Computed values

TiVGe [I4/mmm] by r2SCAN -> cell parameter a 3.593 Å, lattice constant c 13.91 Å
γ-sodium molybdate by r2SCAN -> cell parameter a 6.388 Å, b lattice parameter 10.33 Å, lattice constant c 12.66 Å
Ti4N3 [Cmmm, no. 65], substitutional W impurity at the Ti site (5-fold site), 1 in every 16 substituted by r2SCAN -> cell parameter a 5.968 Å, b lattice parameter 8.415 Å, lattice constant c 2.989 Å, mean distance between the dopant and its 5 nearest neighbours 2.153 Å, change in cell volume per atom 0.013 %
Ba2RuZnN [P4/mmm, no. 123], substitutional O impurity at the N site, 1 in every 6 substituted by r2SCAN -> cell parameter a 5.725 Å, lattice constant c 3.826 Å, mean distance between the dopant and its 2 nearest neighbours 2.018 Å, change in cell volume per atom -0.335 %
Tl2ZrBr6 [R-3], In substituting for Tl, 1 in 8 by r2SCAN+rVV10 -> cell parameter a 7.433 Å, lattice constant c 17.96 Å, mean distance between the dopant and its 9 nearest neighbours 3.599 Å, change in cell volume per atom 0.299 %
Ag2ZnSnS4 [I-42m], Ta substituting for Ag, 1 in 10 by r2SCAN -> cell parameter a 5.611 Å, lattice constant c 11.91 Å, mean distance between the dopant and its 4 nearest neighbours 2.295 Å, change in cell volume per atom 2.183 %
In2Al2AsSb3 [Cm, no. 8], substitutional Ge impurity at the As site (next to 3 Al and 1 In), 1 in every 6 substituted by r2SCAN -> cell parameter a 7.613 Å, b lattice parameter 4.396 Å, lattice constant c 29.22 Å, mean distance between the dopant and its 4 nearest neighbours 2.580 Å, change in cell volume per atom -0.286 %
ScCoFeSi2 [I-4m2, no. 119], substitutional Mn impurity at the Fe site, 1 in every 5 substituted by r2SCAN -> cell parameter a 3.804 Å, lattice constant c 9.472 Å, mean distance between the dopant and its 4 nearest neighbours 2.337 Å, change in cell volume per atom 1.146 %
TaW4Mo4 [I4/mmm, no. 139] by r2SCAN -> cell parameter a 9.522 Å, lattice constant c 3.172 Å, density ρ 15.01 g/cm³, mean nearest-neighbor separation 2.727 Å, minimum distance between any two atoms 2.700 Å
CaMgVO4F [C2/c], Y substituting for Ca, 1 in 4 by HSE06 -> cell parameter a 6.737 Å, b lattice parameter 8.966 Å, lattice constant c 7.191 Å, mean distance between the dopant and its 7 nearest neighbours 2.368 Å, change in cell volume per atom -0.334 %
Ta3Mo2Rh [P4/mmm, no. 123] by r2SCAN -> cell parameter a 3.221 Å, lattice constant c 9.530 Å
Ca8As5P [I-4, no. 82], substitutional Ge impurity at the As site (site 1 of 2), 1 in every 10 substituted by r2SCAN -> cell parameter a 8.934 Å, lattice constant c 8.863 Å, mean distance between the dopant and its 8 nearest neighbours 3.224 Å, change in cell volume per atom 0.798 %
InGa2As3 [P31m], S substituting for As (next to 4 Ga), 1 in 18 by r2SCAN -> cell parameter a 7.142 Å, lattice constant c 6.723 Å
SrNiAs2 [C2/c, no. 15], substitutional P impurity at the As site (4-fold site), 1 in every 16 substituted by r2SCAN -> cell parameter a 4.398 Å, b lattice parameter 16.31 Å, lattice constant c 4.425 Å, mean distance between the dopant and its 4 nearest neighbours 2.319 Å, change in cell volume per atom -0.715 %
ZnSnAsSb [Cc, no. 9], substitutional Hg impurity at the Zn site, 1 in every 8 substituted by r2SCAN -> cell parameter a 8.663 Å, b lattice parameter 8.675 Å, lattice constant c 7.475 Å, mean distance between the dopant and its 4 nearest neighbours 2.704 Å, change in cell volume per atom 1.486 %
V5Sb4 [I4/m, no. 87], substitutional Mo impurity at the vanadium site (12-fold site), 1 in every 15 substituted by r2SCAN -> cell parameter a 9.848 Å, lattice constant c 3.466 Å, mean distance between the dopant and its 12 nearest neighbours 2.798 Å, change in cell volume per atom 0.459 %
CaTi2N3 [Immm, no. 71] by r2SCAN -> cell parameter a 3.333 Å, b lattice parameter 4.159 Å, lattice constant c 10.31 Å, density ρ 4.132 g/cm³, mean nearest-neighbor separation 2.084 Å, minimum distance between any two atoms 1.936 Å
CsGaS3 [P2_1/c, no. 14] by r2SCAN -> cell parameter a 7.661 Å, b lattice parameter 12.63 Å, lattice constant c 6.469 Å
NbSn2S5Se [P1, no. 1] by r2SCAN+D3(BJ) -> cell parameter a 3.593 Å, b lattice parameter 5.918 Å, lattice constant c 9.918 Å
stannite-type Cu2HgSnSe4, substitutional Mg impurity at the Cu site, 1 in every 8 substituted by r2SCAN -> cell parameter a 5.921 Å, lattice constant c 11.54 Å, mean distance between the dopant and its 4 nearest neighbours 2.583 Å, change in cell volume per atom 2.378 %
Cd5ZnS5Se [Cm, no. 8], substitutional As impurity at the S site (site 1 of 5), 10% As-doped by r2SCAN -> cell parameter a 15.36 Å, b lattice parameter 4.070 Å, lattice constant c 9.983 Å, mean distance between the dopant and its 4 nearest neighbours 2.549 Å, change in cell volume per atom 0.917 %
Ti3MoSi4 [Pmmm, no. 47] by r2SCAN -> cell parameter a 3.506 Å, b lattice parameter 4.371 Å, lattice constant c 7.516 Å
Ta2Si [I4/mcm], Nb substituting for Si, 1 in 8 by r2SCAN -> cell parameter a 6.214 Å, lattice constant c 5.101 Å, mean distance between the dopant and its 10 nearest neighbours 2.683 Å, change in cell volume per atom 2.526 %
CrP2 (chromium diphosphide) [C2/m, no. 12] by r2SCAN -> cell parameter a 8.130 Å, b lattice parameter 3.007 Å, lattice constant c 7.059 Å, density ρ 5.037 g/cm³, mean nearest-neighbor separation 2.297 Å, lattice parameter β (conventional cell) 119.5 degrees; vs experiment: a = 8.213, b = 3.034, c = 7.098 Å (on the paper's own axes)
Cr2GaN MAX phase by PBEsol -> cell parameter a 2.859 Å, lattice constant c 12.19 Å; vs experiment: a = 2.87, c = 12.7 Å
Cu2BiInSe4 [I-42m, no. 121] by r2SCAN -> cell parameter a 5.995 Å, lattice constant c 11.67 Å
La2AuCu [Pmn2_1, no. 31] by r2SCAN -> cell parameter a 4.758 Å, b lattice parameter 7.646 Å, lattice constant c 5.802 Å, density ρ 8.470 g/cm³, mean nearest-neighbor separation 2.957 Å, minimum distance between any two atoms 2.843 Å
monoclinic indium vanadate [C2/m, no. 12] by HSE06 -> cell parameter a 10.29 Å, b lattice parameter 9.426 Å, lattice constant c 7.042 Å, lattice parameter β (conventional cell) 104.7 degrees; vs experiment: a = 10.271, b = 9.403, c = 7.038 Å (powder X-ray diffraction, on the paper's own axes)
beta-CaB2H8 [P4_2/m, no. 84], substitutional Ba impurity at the Ca site, 1 in every 4 substituted by r2SCAN -> cell parameter a 6.789 Å, lattice constant c 4.535 Å, mean distance between the dopant and its 20 nearest neighbours 2.849 Å, change in cell volume per atom 7.922 %
Hf3Si2 [P4/mbm, no. 127], substitutional Ge impurity at the Si site, 1 in every 12 substituted by r2SCAN -> cell parameter a 7.010 Å, lattice constant c 3.665 Å, mean distance between the dopant and its 9 nearest neighbours 2.758 Å, change in cell volume per atom 0.371 %
La10In3Sb3 [P-62m, no. 189] by r2SCAN -> cell parameter a 9.547 Å, lattice constant c 6.912 Å
Ag2InSbSe4 [Aem2, no. 39] by HSE06 -> cell parameter a 8.289 Å, b lattice parameter 8.348 Å, lattice constant c 13.35 Å, density ρ 5.523 g/cm³, mean nearest-neighbor separation 2.605 Å, average bond length from Sb to its 4 closest atoms 2.761 Å